Computed values

PET-OMAD-S (machine-learned potential) run on Sc6TeSe (No. 38), +2% biaxial strain in the (001) plane finished: cell volume per atom = 22.2 Å3/atom
PBEsol run on NpSi (P21/m), +3% biaxial strain in the (100) plane (remark: doubtful: this method may have relaxed the cell to another structure than the given one) finished: cell volume per atom = 19.3 Å3/atom; vs expt.: unstrained NpSi (Pnma): volume = 21.18 Å³/atom (diffraction)
HSE06 run on GaAgAu4 (No. 65) finished: cell volume per atom = 17.3 Å3/atom
PBEsol run on LaIrPdSb2 (P4/nmm) finished: cell volume per atom = 21.8 Å3/atom
r2SCAN run on GaY3O6 (No. 36) finished: cell volume per atom = 13.3 Å3/atom
MACE-MPA-0 (machine-learned potential) run on Sc3IrCu2Al3 (P-62m) finished: cell volume per atom = 17.2 Å3/atom
PBEsol run on Mo3C (Pnma) finished: cell volume per atom = 12.6 Å3/atom
PET-MAD-S 1.6 (machine-learned potential) run on TaMo2WO8 (No. 10) finished: cell volume per atom = 11.2 Å3/atom
r2SCAN run on AgNi8In3 (R3m), +0.5% biaxial strain in the (10-10) plane finished: cell volume per atom = 13.4 Å3/atom
PBEsol run on CdO (Fm-3m), -0.8% biaxial strain in the (001) plane finished: cell volume per atom = 12.9 Å3/atom; vs expt.: unstrained CdO (Fm-3m): volume = 12.94 Å³/atom (diffraction)
OFR2 run on GaLu4Mg3 (No. 123) finished: cell volume per atom = 23.6 Å3/atom
r2SCAN run on Pt3Zn2Sn (P-3m1) finished: cell volume per atom = 15.6 Å3/atom